First-principles data

Calculations on iron(III) iodide (space group #162) with LDA (remark: doubtful) yield an atomic volume of 28.0 Å³/atom. With HSE06, we obtain for ScAlSi2 (space group #164) an atomic volume of 17.7 Å³/atom. With PET-OMAD-S (machine-learned potential), we obtain for NbMo (space group #221) (-3% uniaxial strain along [110]) an atomic volume of 16.2 Å³/atom. Calculations on ordered Cs1.5K1.5P (space group #166) with HSE06 yield an atomic volume of 50.2 Å³/atom. With PBEsol, we obtain for CrCu7 (space group Fm-3m) an atomic volume of 11.7 Å³/atom. Calculations on HfTi7N8O4 (space group Imm2) with HSE06 yield an atomic volume of 14.3 Å³/atom. With r2SCAN, we obtain for Co4Ni3Ag (space group #115) an atomic volume of 11.5 Å³/atom. Calculations on IrN (space group F-43m) with rMS-RPBEl yield an atomic volume of 12.3 Å³/atom. Calculations on C28H10F8Te4 (space group #14) with rVV10 yield an atomic volume of 12.4 Å³/atom. Calculations on Ti3Ni3Ge2Si (space group #44) with SevenNet-l3i5 (machine-learned potential) yield an atomic volume of 14.6 Å³/atom. Calculations on CoNi3GeSi3 (space group #146) (-3% biaxial strain in the (0001) plane) with HSE06 yield an atomic volume of 10.9 Å³/atom. Calculations on Ni7Ag4 (space group #12) with SevenNet-l3i5 (machine-learned potential) yield an atomic volume of 13.6 Å³/atom. With r2SCAN, we obtain for Cu2CdGeSe2Te2 (space group #1) (P1 order with 50% unlike pairs) an atomic volume of 26.1 Å³/atom. With PBEsol, we obtain for Sc3InGaN5 (space group Imm2) (-3% biaxial strain in the (001) plane) an atomic volume of 10.7 Å³/atom. In the lab, PbTe (Fm-3m) shows a volume of 33.60 Å³/atom (diffraction). With MACE-MPA-0 (machine-learned potential), we obtain for B1 lead telluride an atomic volume of 35.4 Å³/atom. With r2SCAN+D3(BJ), we obtain for scandium dioxide (space group #12) an atomic volume of 10.4 Å³/atom.